Computed values

rev-vdW-DF2 predicts that AlPSiS (P3m1) has a volume of 21.3 Å³ per atom.

DFT (LDA) predicts that MgB$_{2}$Se$_{4}$ (I4/m) has a volume of 19.1 Å³ per atom.

DFT (LDA) gives CuRuMg$_{2}$ (P4/mmm) a volume of 14.2 Å³ per atom.

DFT-PBEsol predicts that ScPt2Sn (Cmcm) has a volume of 18.2 Å³ per atom. In the lab, ScPt2Sn (Fm-3m) shows a volume of 17.28 Å³/atom (diffraction).

DFT-HSE06 predicts that Hg$_{2}$Cd$_{2}$MgSe$_{5}$ (Imm2) has a volume of 28.6 Å³ per atom.

DFT-HSE06 predicts that Ta4AlGe (I422) has a volume of 16.8 Å³ per atom.

MACE-MPA-0 (machine-learned potential) predicts that AlTi$_{4}$N$_{3}$ (P6$_{3}$/mmc) (+1.2% biaxial strain in the (0001) plane) has a volume of 11.5 Å³ per atom. As measured, unstrained AlTi4N3 (P63/mmc) has a volume of 11.33 Å³/atom (diffraction).

r2SCAN+D3(BJ) predicts that C4H10N4Se2 (P-1) (at 4 GPa) (remark: doubtful: the cell isn't fully relaxed) has a volume of 8.7 Å³ per atom.

MACE-MPA-0 (machine-learned potential) gives Zr4MoN5 (R-3m) a volume of 11.9 Å³ per atom.

DFT-r2SCAN predicts that PbGeP$_{2}$ (I-42d) has a volume of 23.9 Å³ per atom.

DFT (LDA) gives VInAgF$_{6}$ (F-43m) a volume of 16.1 Å³ per atom.

DFT (LDA) gives Pt$_{3}$Sr$_{4}$P (Pmm2) a volume of 25.1 Å³ per atom.